DFT results

formula, space group, system, theory, result, observed
wurtzite aluminium nitride, P6_3mc, -, r2SCAN, average volume per atom 10 Å³/atom, volume = 10.43 Å³/atom (diffraction)
Mg4TeSe3, P6_3mc, -, PBEsol, stiffness matrix element C33 64.42 GPa; stiffness matrix element C44 12.61 GPa; Γ-point frequency of the computational cell's topmost phonon branch 295.8 1/cm; MgTe–MgSe mixing energy (P63mc endmembers as reference) 8.554 meV per atom; ν_H 0.363; isotropic aggregate V_P 4.258 km/s, -
gallium monosulfide (GaS), R3m, "(0001) biaxial strain, ε = -1.5%", r2SCAN+D3(BJ), strain perpendicular to the (0001) plane 0.831 %, -
In2B3N5, I-4m2, -, HSE06, formation energy per atom -0.1 eV atom⁻¹, -
CsMg4PAs2, P4/mmm, at 4.5 GPa, r2SCAN, dilatation ΔV/V -10.95 %, -
KCdF2Br, P4/mmm, -, LDA, harmonic mean of the directional hole effective masses 0.591 m_e, -
AsInO3, Pna21, -, MACE-MPA-0 (machine-learned potential), "G_VRH 42.85 GPa; Hill Young's modulus E_H 109.4 GPa; ν_H 0.277; isotropic aggregate V_P 4.883 km/s; speed of sound (shear waves, polycrystal) 2.712 km/s; Θ_D (elastic) 377.2 K", -
Zr6WPt, I4/mmm, using the Nb6WPt cell parameters, LDA, average DOS within approximately ±0.2 eV of the Fermi level 1.089 states/eV per atom, -